We ran HSE12s on tetragonal Zn₂SrGe₂(100) in No. 129 (4.3-Å-thick slab) (remark: doubtful: it includes the strain energy of another functional's geometry) and found that its surface formation energy is 0.80 J m⁻².

When monoclinic Ag₃Au₇ in No. 12 is calculated with r2SCAN+rVV10, the DOS near EF (about ±0.4 eV) is 0.252 states/eV per atom.

We ran rVV10 on Rh substituting for Ge in GeS2 in P42/nmc (1 in 8) (remark: doubtful) and found that its total spin moment ms of the cell is 0.107 Bohr magnetons and its largest on-site spin moment is 0.025 Bohr magnetons.

When Re substituting for Si (Re_Si) in full-Heusler FeCo₂Si (1/8 substitution) is calculated with DFT-PBEsol, the DOS near EF (about ±0.4 eV) is 0.876 states/eV per atom, the spin polarization ratio near the Fermi energy is -48.78 %, the total spin moment ms of the cell is 37.68 Bohr magnetons and the largest on-site spin moment is 2.748 Bohr magnetons.

When a (001)-oriented slab of MoTi₂Ge₂Si₄ (~13 Å thick, indexed on the ordered crystal's axes, outermost Si replaced by Ni) is calculated with DFT-PBEsol, the DOS near EF (about ±0.2 eV) is 0.874 states/eV per atom.

When rhombohedral Ga₄CuNi₂Y in No. 166 is calculated with SevenNet-l3i5 (machine-learned potential), the lowest ω_opt(Γ) (< 0 if imaginary) is 71.58 cm⁻¹.

When Sn substituting for Al (Sn_Al) in tetragonal AlY₂Mg in No. 123 (1/8 substitution) is calculated with r2SCAN+SOC (remark: doubtful: it includes the strain energy of another functional's geometry), the substitutional energy is -0.83 eV.

When monoclinic Zr₅HfP₂As₂ in No. 8 is calculated with r2SCAN+D3(BJ)+SOC (remark: doubtful: it includes the strain energy of another functional's geometry), the Hf₃PAs–Zr₃PAs mixing energy (Cmcm endmembers as reference) is 4.716 meV atom⁻¹.

When rhombohedral Ir₃RuO₈ in No. 148 is calculated with DFT-r2SCAN, the DOS near EF (about ±0.4 eV) is 0.601 states/eV per atom.

When a (100) film of MgBiS2Br (about 13 Å thick (on the ordered crystal's own axes)) is calculated with DFT-HSE06, the ionization energy is 5.65 eV.

When the (100) surface of SrZn2Sn2 in P21/m (4.7 Å film) is calculated with PET-OMat-S (machine-learned potential), the surface formation energy is 0.49 J m⁻².

Measurements on Ba2SnO4 (I4/mmm) find a volume of 16.17 Å³/atom (diffraction). We ran PET-OMat-S (machine-learned potential) on Ruddlesden-Popper barium orthostannate in No. 139 and found that its atomic volume is 17.1 Å³/atom.